DFT results

- Rh3Pt (I4/mmm): PBEsol+DMFT computed band gap 0.0 eV
- CuGd2O4 (#139), [100] axis strained uniaxially by -2.4%: HSE03 magnetic moment 2.0 μB per atom
- AuPt3Zr2Hf2 (#1): HSE06 (remark: doubtful: it includes the strain energy of another functional's geometry) energy relative to the I4mm order -17.37 meV/atom
- Cu7Al3 (#8), same cell size and shape as Ni3Cu7: PBEsol density of states within about 0.2 eV of the Fermi level 0.289 states/eV per atom
- Sc3YLi4Te8 (#12): optB88-vdW hole mass (harmonic mean over directions) 0.267 m_e
- alpha-Pd3Nb: LDA density of states within about 0.2 eV of the Fermi level 0.456 states/eV per atom, mean Fermi velocity 4.669 10⁵ m/s
- Pb3Sn2Se5 (I4/mmm), +1% biaxial strain in the (001) plane: vdW-DF computed band gap 0.2 eV
- Mo2TiN (P63/mmc): r2SCAN density of states within about 0.2 eV of the Fermi level 0.634 states/eV per atom
- Ga2CuIr2FeTi2 (#115), P-4m2 atomic arrangement with 100% mixed pairs: LDA magnetic moment 0.0 μB per atom
- ordered Mg0.4Hg0.6S0.8Se0.2 (#44): PBEsol formation energy -0.6 eV per atom
- KTaO3 (Pm-3m), -0.5% biaxial strain in the (110) plane: r2SCAN-L volume 13 Å³ per atom; vs measured: unstrained KTaO3 (Pm-3m): volume = 12.69 Å³/atom (298 K, diffraction)
- ordered PtS0.2Se1.6Te0.2 (#156), +2% equibiaxial strain in (0001), other strain components zero: r2SCAN+D3(BJ) computed band gap 0.0 eV